formula	symmetry	system	theory	result	lab value
FeAu3	Pmmn	on the lattice of TaAu3	GGA-PBEsol	net magnetic moment 0.81 μB/atom	unstrained FeAu3 (alloy, Fm-3m): saturation moment per atom = 0.725 μB
InRh2Si	P4/mmm, No. 123	-	GGA-PBEsol	resistivity times mean free path, ρλ (mean over directions) 14.18 10⁻¹⁶ Ω m²; resistivity times mean free path, ρλ (in the basal plane) 15.86 10⁻¹⁶ Ω m²; resistivity times mean free path, ρλ (along c) 11.70 10⁻¹⁶ Ω m²; Poisson's ratio (Hill average) 0.362; longitudinal speed of sound in a polycrystal 5.200 km/s; transverse speed of sound in a polycrystal 2.420 km/s	-
ZrTiSnS6	Cm	-	LDA	theoretical smallest direct gap 0.608 eV	-
Al3B2P3Sb2	R3m, No. 160	-	HSE06	theoretical band gap 0.00 eV	-